Calculated properties

Formula & Symmetry & Case & Theory & Remark & Highest zone-center phonon [cm⁻¹] & lab value \\
\hline
AgZn5AlSn & R3m & - & PET-OMat-S (machine-learned potential) & without LO-TO splitting & 209 & - \\
Ge8S3Se5 & C2/m & - & PET-OMat-S (machine-learned potential) & without LO-TO splitting & 181 & - \\
LuScO2Br2 & P4mm & (001) in-plane biaxial strain of -3.6%, no out-of-plane cell relaxation & SevenNet-l3i5+D3(BJ) (machine-learned potential) & without LO-TO splitting & 608 & - \\
1T-HfSe2 & P-3m1 & - & rev-vdW-DF2 & without LO-TO splitting & 213 & - \\
Hg6STe5 & P-4m2 & - & PET-MAD-S 1.6 (machine-learned potential) & without LO-TO splitting & 203 & - \\
SrCaHf2O6 & P4/mmm & - & SevenNet-l3i5+D3(BJ) (machine-learned potential) & without LO-TO splitting & 848 & - \\
In2PAs & P-4m2 & at 2 GPa & rSCAN & without LO-TO splitting & 309 & - \\
GeSe & - & 2D slab, +1.5% in-plane biaxial strain & PBEsol & without LO-TO splitting & 242 & - \\
Hf3Zr2Se10 & P-3m1 & - & PBE+D3(BJ) & without LO-TO splitting & 263 & - \\
VFeSb & F-43m & - & SevenNet-l3i5 (machine-learned potential) & without LO-TO splitting & 248 & - \\
Bi2O2Se & I4/mmm & (001) in-plane biaxial strain of +1.6%, no out-of-plane cell relaxation & MACE-MPA-0 (machine-learned potential) & without LO-TO splitting & 398 & - \\
MgCdPI & P3m1 & ε_biax = +0.5% in the (0001) plane & PET-OMAD-S+D3(BJ) (machine-learned potential) & without LO-TO splitting & 399 & - \\
Al2PAs & R3m & - & SevenNet-0+D3(BJ) (machine-learned potential) & without LO-TO splitting & 407 & - \\
AlBP2 & P-4m2 & - & revPBE & without LO-TO splitting & 659 & - \\
WZ AlAs & - & ε_biax = +2% in the (0001) plane & PBE+D3(BJ) & without LO-TO splitting & 355 & unstrained AlAs (zinc blende, F-43m): highest zone-centre phonon 363 cm⁻¹ (Raman) \\
2H-Ag & - & ε_biax = +0.75% in the (0001) plane & SCC-DFTB (tight binding) & without LO-TO splitting & 105 & - \\
PbFCl-type SrFCl & - & +3% strain along [100], no Poisson relaxation & PBEsol & without LO-TO splitting & 300 & - \\
hexagonal WSi2 & P6222 & -3.6% biaxial strain in the (0001) plane, other dimensions held & PET-OMat-S (machine-learned potential) & without LO-TO splitting & 456 & WSi2 (I4/mmm): highest zone-centre phonon 450 cm⁻¹ (film, Raman scattering) \\
Na2Au2TeSe & P4mm & at 1.5 GPa & r²SCAN & without LO-TO splitting & 182 & - \\
B2 CoAl & Pm-3m & - & LDA & without LO-TO splitting & 347 & - \\
SrZrZn4Sb4 & P2/m & - & PET-OMat-S (machine-learned potential) & without LO-TO splitting & 177 & - \\
SnGe2SiO8 & Imm2 & - & MACE-MPA-0 (machine-learned potential) & without LO-TO splitting & 833 & - \\
YAg2 & I4/mmm & +1.5% [110]/[001] shear strain & MACE-MPA-0 (machine-learned potential) & without LO-TO splitting & 149 & - \\
La2FeAl8 & P4/mmm & - & MACE-MPA-0 (machine-learned potential) & without LO-TO splitting & 350 & - \\
trigonal Se & P3221 & - & r²SCAN & without LO-TO splitting & 246 & highest zone-centre phonon 236 cm⁻¹ (chain-structured selenium, powder, Raman spectroscopy) \\
BeZn3Te4 & P3m1 & - & r²SCAN & without LO-TO splitting & 461 & - \\
VSSe & - & sheet, -1% biaxial strain in its plane & PET-OMat-S (machine-learned potential) & without LO-TO splitting & 391 & - \\
TaS2 & - & 2D slab, +1.5% in-plane biaxial strain & PBE & without LO-TO splitting & 381 & - \\
beta-Si3N4 & - & ε_biax = +3.6% in the (0001) plane & PBEsol & without LO-TO splitting & 973 & unstrained Si3N4 (P63/m): highest zone-centre phonon 1047 cm⁻¹ (Raman) \\
MoSi2-type AlAu2 & - & - & revPBE & without LO-TO splitting & 192 & - \\
TiSiO4 & Cmmm & +3% biaxial strain in the (001) plane, other dimensions held & rigid-ion Morse (force field) & without LO-TO splitting & 886 & - \\
SnGe4Si & C2 & - & GFN1-xTB (tight binding) & without LO-TO splitting & 366 & - \\